Relaxed structures from a DFT study of interstitial W in BP (F-43m); neutral

They can include metastable forms, forms that only their symmetry keeps from distorting, and reference structures, such as a clean host or a free molecule. Many lattices were held, and may come from another functional.

A supercell with the defect (32 B, 32 P and 1 W atoms), relaxed in r2SCAN:
65
Lattice="0 9.0641 0 -9.0641 0 0 0 0 9.0641" pbc="T T T"
B -2.289 2.272 0.018
B -0.041 4.581 0.031
B -6.791 6.766 0.022
B -4.5 9.04 0.006
B -6.843 2.432 0.184
P -3.4 1.13 1.145
P -5.604 3.44 1.149
P -1.142 3.399 1.136
P -3.394 5.675 1.131
P -5.672 7.937 1.125
P -7.933 5.669 1.156
P -1.175 7.913 1.192
P -7.863 1.227 1.301
B -2.287 0.005 2.29
B -4.514 2.261 2.269
B -0.038 2.285 2.306
B -6.798 4.538 2.264
B -2.268 4.533 2.266
B -9.06 6.793 2.282
B -4.538 6.803 2.258
B -6.775 9.056 2.296
P -5.64 1.134 3.393
P -1.152 1.13 3.408
P -7.931 3.42 3.39
P -3.394 3.396 3.402
P -5.666 5.659 3.387
P -1.131 5.66 3.402
P -7.929 7.917 3.397
P -3.41 7.931 3.403
B -4.533 -0.001 4.524
B -6.766 2.306 4.481
B -2.27 2.256 4.53
B -9.055 4.532 4.527
B -4.531 4.533 4.529
B -6.803 6.772 4.509
B -2.268 6.796 4.528
B -0.007 9.044 4.508
P -7.886 1.139 5.504
P -3.407 1.132 5.642
P -1.15 3.416 5.646
P -7.929 5.654 5.645
P -5.648 7.87 5.622
P -5.66 3.407 5.663
P -3.395 5.66 5.666
P -1.134 7.925 5.655
B -6.614 0.043 6.633
B -0.053 2.318 6.742
B -4.491 2.302 6.777
B -2.267 4.535 6.805
B -6.779 4.554 6.789
B -4.528 6.78 6.801
B -0.019 6.756 6.759
B -2.316 9.031 6.756
P -5.496 1.064 7.836
P -1.293 1.085 7.923
P -3.389 3.417 7.932
P -5.651 5.665 7.932
P -1.155 5.672 7.929
P -3.404 7.906 7.928
W -7.908 1.109 7.954
P -7.937 3.559 7.977
P -8.024 7.761 7.996
B -0.166 8.878 9.016
B -4.507 4.553 9.057
B -2.272 6.798 9.063

A supercell with the defect (108 B, 108 P and 1 W atoms), relaxed in r2SCAN:
217
Lattice="0 13.5962 0 -13.5962 0 0 0 0 13.5962" pbc="T T T"
B -6.793 2.264 0.003
B -2.297 2.294 0.002
B -9.042 4.543 -0.001
B -4.542 4.544 0.001
B -0.049 4.587 0.023
B -11.328 6.8 0.003
B -6.79 6.802 0.001
B -2.28 6.817 0.003
B -13.592 9.063 0.003
B -9.048 9.051 0.002
B -11.29 11.273 0.048
B -0.046 13.55 0.046
B -9.01 13.573 0.048
B -11.39 2.471 0.192
P -3.409 1.137 1.134
P -5.666 3.403 1.135
P -1.148 3.41 1.136
P -12.469 5.682 1.149
P -7.919 5.672 1.136
P -3.405 5.673 1.134
P -10.193 7.928 1.138
P -5.663 7.934 1.134
P -1.134 7.936 1.136
P -7.926 10.195 1.135
P -3.4 10.194 1.132
P -1.15 12.447 1.15
P -10.187 12.461 1.148
P -5.661 12.46 1.134
P -7.904 1.131 1.162
P -10.128 3.422 1.186
P -12.455 10.174 1.157
P -12.467 1.191 1.3
B -2.275 0.011 2.271
B -9.026 2.264 2.3
B -4.536 2.269 2.269
B -0.048 2.307 2.324
B -11.327 4.545 2.283
B -6.793 4.535 2.271
B -2.275 4.54 2.268
B -9.06 6.797 2.269
B -4.533 6.803 2.268
B 0.001 6.811 2.278
B -11.325 9.051 2.282
B -6.795 9.064 2.267
B -2.264 9.068 2.266
B -13.585 11.325 2.274
B -9.057 11.328 2.275
B -4.529 11.33 2.264
B -11.303 13.594 2.297
B -6.78 13.594 2.279
P -10.178 1.136 3.419
P -5.659 1.133 3.407
P -1.157 1.142 3.422
P -12.469 3.421 3.423
P -7.912 3.403 3.42
P -3.405 3.403 3.402
P -10.196 5.672 3.409
P -5.664 5.669 3.402
P -1.135 5.67 3.402
P -12.462 7.93 3.41
P -7.929 7.932 3.4
P -3.399 7.934 3.4
P -10.194 10.194 3.404
P -5.663 10.197 3.398
P -1.132 10.197 3.402
P -12.459 12.463 3.409
P -7.924 12.462 3.405
P -3.402 12.464 3.4
B -9.053 0 4.542
B -4.531 0.002 4.533
B -0.003 0.005 4.533
B -11.331 2.27 4.537
B -6.787 2.268 4.542
B -2.282 2.271 4.545
B -9.061 4.535 4.537
B -4.534 4.536 4.534
B -0.003 4.548 4.546
B -11.33 6.801 4.536
B -6.798 6.799 4.533
B -2.267 6.801 4.532
B -13.595 9.063 4.531
B -9.061 9.062 4.534
B -4.531 9.065 4.531
B -11.327 11.327 4.535
B -6.793 11.328 4.532
B -2.267 11.332 4.529
P -12.466 1.135 5.666
P -7.925 1.134 5.667
P -3.41 1.135 5.666
P -10.198 3.404 5.667
P -5.664 3.401 5.67
P -1.138 3.404 5.669
P -12.465 5.678 5.667
P -7.931 5.667 5.668
P -3.401 5.668 5.665
P -10.196 7.926 5.663
P -5.665 7.932 5.665
P -1.135 7.934 5.662
P -12.463 10.189 5.659
P -7.928 10.195 5.664
P -3.4 10.198 5.662
P -10.194 12.461 5.666
P -5.663 12.462 5.662
P -1.137 12.462 5.661
B -6.795 -0.001 6.79
B -2.278 0.002 6.785
B -9.062 2.267 6.793
B -4.536 2.267 6.795
B -0.004 2.269 6.796
B -11.333 4.547 6.789
B -6.801 4.533 6.799
B -2.269 4.536 6.799
B -9.064 6.797 6.8
B -4.534 6.799 6.797
B -0.001 6.807 6.794
B -11.329 9.054 6.786
B -6.797 9.063 6.798
B -2.269 9.064 6.793
B -9.062 11.326 6.793
B -4.532 11.329 6.795
B -0.003 11.317 6.78
B -11.333 13.593 6.793
P -10.196 1.134 7.921
P -5.667 1.132 7.918
P -1.15 1.128 7.914
P -12.466 3.421 7.913
P -7.933 3.398 7.931
P -3.409 3.401 7.924
P -10.199 5.665 7.933
P -5.669 5.665 7.929
P -1.136 5.678 7.924
P -12.463 7.929 7.925
P -7.93 7.928 7.931
P -3.402 7.933 7.927
P -10.194 10.176 7.912
P -5.665 10.196 7.929
P -1.134 10.191 7.923
P -12.466 12.435 7.904
P -7.925 12.46 7.919
P -3.402 12.462 7.926
B -9.053 0.001 9.042
B -11.329 2.294 9.026
B -6.789 2.263 9.049
B -11.333 11.297 9.026
B -0.024 13.548 9.01
B -4.546 13.594 9.048
B -2.283 2.27 9.051
B -9.07 4.527 9.069
B -4.537 4.535 9.061
B 0.001 4.554 9.053
B -11.329 6.803 9.062
B -6.799 6.796 9.063
B -2.271 6.804 9.061
B -9.062 9.06 9.061
B -4.535 9.062 9.061
B -0.001 9.054 9.053
B -6.799 11.328 9.06
B -2.269 11.322 9.057
P -12.579 1.205 10.018
P -10.175 12.41 10.128
P -7.913 1.131 10.176
P -3.423 1.128 10.175
P -10.206 3.391 10.206
P -5.667 3.399 10.192
P -1.187 3.469 10.174
P -12.463 5.676 10.196
P -7.932 5.663 10.198
P -3.42 5.684 10.193
P -10.193 7.93 10.198
P -5.67 7.933 10.195
P -1.135 7.931 10.194
P -12.461 10.177 10.177
P -7.924 10.187 10.195
P -3.403 10.192 10.193
P -1.136 12.448 10.186
P -5.669 12.458 10.193
B -0.193 2.205 11.125
B -9.026 2.268 11.302
B -4.537 2.266 11.326
B -6.794 4.535 11.329
B -11.303 4.571 11.328
B -2.3 4.57 11.332
B -9.049 6.808 11.333
B -4.543 6.81 11.329
B -0.004 6.803 11.332
B -11.326 9.059 11.33
B -6.796 9.061 11.329
B -2.27 9.061 11.327
B -9.052 11.314 11.326
B -4.546 11.314 11.325
B -0.003 11.3 11.303
B -2.324 13.548 11.289
B -6.796 13.593 11.328
B -11.126 13.405 11.391
P -10.019 1.018 12.392
P -1.301 1.13 12.405
W -12.434 1.163 12.433
P -5.666 1.131 12.461
P -7.921 3.401 12.462
P -3.419 3.419 12.46
P -10.176 5.683 12.465
P -5.668 5.671 12.462
P -1.162 5.693 12.465
P -12.462 7.93 12.465
P -7.918 7.929 12.465
P -3.408 7.938 12.463
P -10.175 10.174 12.468
P -5.667 10.186 12.461
P -1.134 10.188 12.459
P -12.406 12.296 12.467
P -7.915 12.447 12.469
P -3.422 12.439 12.454
P -12.392 3.578 12.579
B -4.533 9.066 13.594
B -6.786 11.318 13.595
B -2.271 11.322 13.585
B -4.533 13.593 13.591

A supercell with the defect (32 B, 32 P and 1 W atoms), relaxed in HSE06 with r2SCAN's correction to the forces for the k-mesh:
65
Lattice="0 9.0329 0 -9.0329 0 0 0 0 9.0329" pbc="T T T"
B -2.306 2.292 0.037
B -0.014 4.558 0.038
B -6.759 6.76 0.001
B -4.471 8.987 0.017
B -0.058 8.994 0.026
B -6.56 2.188 0.219
P -3.401 1.129 1.145
P -1.13 3.391 1.136
P -7.902 5.66 1.149
P -3.38 5.654 1.126
P -5.644 7.894 1.131
P -5.627 3.47 1.18
P -1.142 7.895 1.153
P -7.834 1.135 1.29
B -2.264 0.011 2.255
B -4.52 2.264 2.256
B -0.003 2.279 2.275
B -2.26 4.518 2.257
B -6.778 4.556 2.284
B -9.023 6.778 2.26
B -4.515 6.774 2.259
B -6.743 8.988 2.311
P -5.62 1.128 3.39
P -1.156 1.132 3.373
P -7.904 3.4 3.387
P -3.406 3.385 3.378
P -1.13 5.647 3.382
P -5.648 5.655 3.406
P -7.907 7.883 3.402
P -3.387 7.905 3.384
B -4.498 0.007 4.512
B -6.748 2.266 4.479
B -2.286 2.258 4.483
B -9.029 4.52 4.495
B -4.524 4.509 4.522
B -6.772 6.776 4.522
B -2.262 6.772 4.511
B -0.049 9.017 4.469
P -7.833 1.022 5.466
P -3.394 1.131 5.637
P -1.178 3.403 5.577
P -7.905 5.642 5.619
P -3.382 5.628 5.646
P -5.579 7.861 5.632
P -1.143 7.902 5.64
P -5.658 3.377 5.657
B -6.844 8.855 6.558
B -6.771 4.55 6.748
B -0.042 6.725 6.737
B -4.486 2.287 6.774
B -0.179 2.451 6.823
B -2.258 4.515 6.773
B -4.486 6.749 6.777
B -2.282 9.026 6.752
P -8.019 3.554 7.817
W -7.855 1.16 7.862
P -1.288 1.166 7.911
P -3.391 3.416 7.903
P -5.638 5.645 7.901
P -1.145 5.633 7.904
P -7.928 7.752 7.86
P -3.375 7.877 7.903
P -5.471 1.218 8.038
B -4.508 4.545 9.026
B -2.247 6.777 9.023

A supercell with the defect (32 B, 32 P and 1 W atoms), relaxed in HSE06 with r2SCAN's correction to the forces for the k-mesh:
65
Lattice="0 9.0329 0 -9.0329 0 0 0 0 9.0329" pbc="T T T"
B -2.28 2.269 0.018
B -0.038 4.568 0.03
B -6.762 6.744 0.02
B -4.483 9.013 0.01
B -6.803 2.408 0.17
P -3.388 1.126 1.145
P -5.586 3.427 1.149
P -1.138 3.387 1.134
P -3.383 5.655 1.129
P -5.654 7.909 1.124
P -7.906 5.649 1.153
P -1.171 7.884 1.191
P -7.847 1.209 1.296
B -2.278 0.007 2.282
B -4.498 2.255 2.262
B -0.036 2.279 2.297
B -6.774 4.523 2.254
B -2.259 4.519 2.258
B -9.027 6.771 2.274
B -4.521 6.782 2.251
B -6.752 9.023 2.289
P -5.625 1.129 3.384
P -1.15 1.126 3.399
P -7.906 3.407 3.379
P -3.385 3.384 3.392
P -5.648 5.639 3.377
P -1.129 5.64 3.392
P -7.904 7.888 3.389
P -3.4 7.904 3.394
B -4.518 0.002 4.51
B -6.741 2.299 4.465
B -2.262 2.251 4.514
B -9.023 4.519 4.51
B -4.514 4.52 4.514
B -6.779 6.751 4.494
B -2.258 6.775 4.513
B -0.008 9.015 4.492
P -7.863 1.135 5.487
P -3.398 1.128 5.626
P -5.644 3.393 5.646
P -1.152 3.407 5.626
P -7.904 5.634 5.628
P -3.385 5.641 5.649
P -5.628 7.842 5.606
P -1.131 7.899 5.64
B -6.602 0.031 6.625
B -0.056 2.317 6.716
B -0.018 6.736 6.736
B -2.307 9.002 6.734
B -4.475 2.297 6.754
B -6.754 4.541 6.763
B -2.258 4.523 6.781
B -4.51 6.759 6.778
P -5.482 1.069 7.824
W -7.886 1.111 7.922
P -1.291 1.086 7.898
P -3.379 3.405 7.907
P -7.912 3.546 7.947
P -5.633 5.644 7.907
P -1.151 5.654 7.905
P -3.394 7.88 7.904
P -7.987 7.737 7.964
B -4.49 4.539 9.026
B -2.262 6.779 9.031
B -0.147 8.863 9.001

A supercell with the defect (32 B, 32 P and 1 W atoms), relaxed in PBEsol with r2SCAN's correction to the forces for the k-mesh:
65
Lattice="0 9.0421 0 -9.0421 0 0 0 0 9.0421" pbc="T T T"
B -2.308 2.295 0.036
B -0.012 4.561 0.039
B -6.765 6.768 0.003
B -4.476 8.994 0.015
B -0.063 9.001 0.034
B -6.569 2.193 0.221
P -3.406 1.129 1.144
P -1.133 3.394 1.138
P -3.383 5.659 1.127
P -5.651 7.902 1.133
P -5.633 3.475 1.181
P -7.91 5.667 1.152
P -1.146 7.901 1.157
P -7.849 1.134 1.294
B -2.269 0.011 2.258
B -4.526 2.266 2.255
B -0.007 2.282 2.277
B -2.263 4.522 2.259
B -6.785 4.563 2.288
B -9.033 6.785 2.265
B -4.519 6.781 2.261
B -6.75 8.997 2.313
P -5.626 1.13 3.393
P -1.16 1.134 3.376
P -7.913 3.404 3.389
P -3.412 3.389 3.378
P -5.653 5.664 3.411
P -1.132 5.653 3.386
P -7.916 7.892 3.408
P -3.392 7.912 3.387
B -4.502 0.007 4.516
B -6.755 2.273 4.483
B -2.29 2.261 4.485
B -9.037 4.526 4.5
B -4.528 4.514 4.525
B -6.779 6.785 4.528
B -2.264 6.78 4.516
B -0.051 9.027 4.475
P -7.842 1.028 5.469
P -3.396 1.131 5.641
P -1.179 3.406 5.581
P -7.912 5.649 5.625
P -5.582 7.869 5.638
P -1.144 7.909 5.647
P -5.662 3.382 5.661
P -3.383 5.631 5.65
B -6.847 8.86 6.566
B -0.041 6.733 6.744
B -4.489 2.29 6.776
B -0.182 2.449 6.826
B -2.257 4.519 6.78
B -6.774 4.556 6.755
B -4.488 6.754 6.784
B -2.283 9.033 6.758
P -8.022 3.56 7.826
W -7.863 1.16 7.871
P -1.291 1.163 7.921
P -3.393 3.419 7.91
P -1.144 5.638 7.913
P -5.643 5.653 7.91
P -7.937 7.759 7.873
P -3.377 7.882 7.91
P -5.472 1.218 8.041
B -4.511 4.55 9.034
B -2.248 6.782 9.033

A supercell with the defect (32 B, 32 P and 1 W atoms), relaxed in PBEsol with r2SCAN's correction to the forces for the k-mesh:
65
Lattice="0 9.0421 0 -9.0421 0 0 0 0 9.0421" pbc="T T T"
B -2.284 2.277 0.019
B -0.034 4.569 0.029
B -6.76 6.75 0.021
B -4.487 9.021 0.019
B -6.78 2.386 0.148
P -3.39 1.129 1.149
P -1.137 3.391 1.134
P -3.386 5.659 1.131
P -5.655 7.913 1.13
P -5.598 3.429 1.153
P -7.913 5.655 1.152
P -1.171 7.889 1.186
P -7.868 1.185 1.298
B -2.278 0.009 2.282
B -4.506 2.257 2.265
B -0.033 2.283 2.296
B -6.783 4.527 2.258
B -2.26 4.523 2.259
B -9.036 6.777 2.273
B -4.523 6.786 2.256
B -6.758 9.023 2.292
P -5.632 1.129 3.387
P -1.152 1.128 3.4
P -7.914 3.409 3.384
P -3.391 3.389 3.394
P -5.654 5.644 3.383
P -1.131 5.648 3.393
P -7.913 7.894 3.394
P -3.401 7.912 3.398
B -4.521 0.004 4.515
B -6.75 2.297 4.473
B -2.268 2.255 4.515
B -9.034 4.527 4.511
B -4.52 4.524 4.519
B -6.788 6.761 4.501
B -2.26 6.783 4.518
B -0.014 9.023 4.495
P -7.888 1.138 5.491
P -3.401 1.13 5.633
P -1.16 3.418 5.625
P -7.912 5.642 5.633
P -5.632 7.856 5.613
P -1.133 7.908 5.647
P -5.65 3.395 5.651
P -3.39 5.649 5.653
B -6.631 0.001 6.656
B -0.069 2.332 6.71
B -0.019 6.746 6.746
B -2.305 9.014 6.745
B -4.483 2.296 6.76
B -6.76 4.548 6.765
B -2.263 4.531 6.787
B -4.514 6.769 6.785
W -7.9 1.119 7.924
P -5.486 1.084 7.857
P -1.293 1.104 7.904
P -3.384 3.409 7.914
P -7.922 3.551 7.938
P -5.636 5.648 7.913
P -1.151 5.658 7.912
P -3.397 7.89 7.913
P -7.969 7.744 7.958
B -4.497 4.541 9.033
B -2.264 6.785 9.038
B -0.123 8.894 9.041
